Calculated properties

PBE predicts that H7MnNaSc (space group P1, no. 1) has an energy of formation of -0.3 eV/atom.

r2SCAN predicts that Ge4Ni2TlY4 (space group C2/m, no. 12) has an energy of formation of -0.8 eV/atom.

r2SCAN predicts that FeO8Se2Tl (space group P-3m1, no. 164) has an energy of formation of -0.9 eV/atom.

PBE gives Na2MgSiO4 (space group Pc) an energy of formation of -2.4 eV/atom.

PBE predicts that CeCo4B4 (space group P42/nmc) has an energy of formation of -0.5 eV/atom.

r²SCAN+U predicts that perovskite CrO3Tm has an energy of formation of -3.3 eV/atom.

PBE gives AgBiCr2O8 (space group I-4, no. 82) an energy of formation of -1.5 eV/atom.

PBE predicts that SrLuO2Br (space group Cmcm) has an energy of formation of -2.8 eV/atom.

r2SCAN predicts that CsCdClF2 (space group P4/mmm) has an energy of formation of -2.3 eV/atom.

r2SCAN predicts that Zr6O (space group P-31m) has an energy of formation of -0.9 eV/atom.

PBE gives CrCuS4Sn (space group Imma, no. 74) an energy of formation of -0.5 eV/atom.

r2SCAN gives AsCrS (space group P2_13, no. 198) an energy of formation of -0.6 eV/atom.

r2SCAN predicts that LaP5 (space group P2_1/m, no. 11) has an energy of formation of -0.7 eV/atom.

r2SCAN predicts that AlNi4Si (space group P-6, no. 174) has an energy of formation of -0.5 eV/atom.

r²SCAN+rVV10 gives Ba3PH3 (space group Pm-3m) an energy of formation of -0.6 eV/atom.

HSE06 predicts that LuO6SbY2 (space group R3, no. 146) has an energy of formation of -3.0 eV/atom.

r2SCAN gives Co8Hf (space group I4/mmm, no. 139) an energy of formation of 0.0 eV/atom.

HSE06 gives RbBaYF6 (space group P-6) an energy of formation of -3.9 eV/atom.

r2SCAN gives LaAg2O4 (space group I41/a) an energy of formation of -1.5 eV/atom.

r²SCAN+rVV10 gives ClCu6I5 (space group P3m1, no. 156) an energy of formation of -0.2 eV/atom.

r²SCAN+U+rVV10 gives Cl2TeTi (space group C2/m, no. 12) an energy of formation of -1.4 eV/atom.

r2SCAN gives InO4Os (space group I4_1md, no. 109) an energy of formation of -1.4 eV/atom.

r2SCAN gives InLuPt4Sc2 (space group R-3m, no. 166) an energy of formation of -1.2 eV/atom.

r²SCAN+U gives Br6Co4O (space group F-43m, no. 216) an energy of formation of -0.7 eV/atom.

r2SCAN predicts that AlFe3 (space group P6_3/mmc, no. 194) has an energy of formation of -0.1 eV/atom. Measurements on AlFe3 (Fm-3m) find a formation enthalpy of -78 kJ/mol (assessed experimental data).

r2SCAN predicts that Au4MgPt (space group Cm, no. 8) has an energy of formation of -0.3 eV/atom.

r²SCAN+U gives CuNiF5 (space group Cc) an energy of formation of -1.9 eV/atom.

r2SCAN predicts that CMnN2 (space group I-42d, no. 122) has an energy of formation of -0.3 eV/atom.

r²SCAN+rVV10 predicts that CaP2Se6V (space group P2/c, no. 13) has an energy of formation of -0.8 eV/atom.

r²SCAN+rVV10 gives CCl2O3RbTl3 (space group Pm, no. 6) an energy of formation of -1.4 eV/atom.

PBE gives VCl2·2H2O (space group C2/m, no. 12) an energy of formation of -1.1 eV/atom.

r2SCAN predicts that K4CrSe2Cl3 (space group R-3m) has an energy of formation of -1.7 eV/atom.